Computed values

When ZrTa2Ti3Ge2Si (Amm2) is calculated with MACE-MPA-0 (machine-learned potential), the formation energy from the elements is -0.63 eV per atom.
We ran PBEsol+D3(BJ)+SOC on Ge2 W1 (I4/mmm) (-2.4% biaxial strain in the (110) plane) and found that its mean density of states in a window of roughly ±0.2 eV centred on E_F is 0.229 states/eV per atom and its mean magnitude of the group velocity on the Fermi surface is 4.336 10⁵ m/s.
We ran PBEsol+DMFT on Pd3 Ti2 (Cmcm) and found that its long-time d-shell moment in the paramagnet (maximum over sites) is 0.196 μ_B, its largest instantaneous d-electron local moment is 1.622 μ_B and its quasiparticle mass renormalisation is 1.198.
In the lab, unstrained ZnV2O6 (C2/m) shows a band gap of 2.09 eV (powder, diffuse reflectance). We ran HSE06 on brannerite-type ZnV2O6 (+3% biaxial strain in the (010) plane) and found that its calculated E_g is 3.80 eV.